- MnGa4O8 [C2/m]: DFT-r2SCAN ρ_calc 5.44 g/cm^3, ΔE vs. competing phases 8 meV atom⁻¹, E_coh 4.93 eV per atom
- Nb2PdSe6 [C2/m]: r2SCAN+rVV10 modulus of rigidity 22 GPa, Young's modulus E 56 GPa
- V3GeC2 [P6_3/mmc], neutral carbon monovacancy (v(C)), C-rich: DFT-r2SCAN energy of formation 0.8 eV
- LaPt2Si2 [P4/nmm]: DFT-r2SCAN calculated bandgap energy 0.0 eV [measured: band gap 0 eV (a metal, no gap)]
- Ag2CdSiS4 [Pmn2_1]: QSGW minimum direct band gap (QSGW) 2.99 eV [measured: band gap 2.56 eV (powder, diffuse reflectance)]
- Al32BiSb15P16 [I-4]: HSEsol magnetic moment per atom 0.0 μB/atom
- Zn8PtSc15O32 [C2/m]: DFT-HSE06 (remark: the magnetic order is undecided) magnetic moment per atom 0.0 μB/atom
- BaV6O11 [Cmcm]: r2SCAN+U formation energy per atom -2.6 eV per atom
- HfCoPt2 [P4/mmm]: DFT-r2SCAN ρ_calc 17.21 g/cm^3, ΔE vs. competing phases 22 meV atom⁻¹, E_coh 6.47 eV per atom, density of states at the Fermi level 0.24 per eV per atom
- CsTmCdTe3 [Cmcm]: r2SCAN+rVV10 ρ_calc 6.05 g/cm^3, ΔE vs. competing phases -17 meV atom⁻¹ [measured: density 6.036 g/cm³ (orthorhombic, X-ray density)]
- Cu2GaBS4 [I-4]: DFT-r2SCAN magnetic moment per atom 0.0 μB/atom
- LiCr3O8 [C2/m]: DFT-HSE06 largest atom-resolved magnetic moment 2.39 μB, magnetic polarization J 0.00 T, energy gain of the FM state over the most stable alternative spin configuration -3 meV per magnetic atom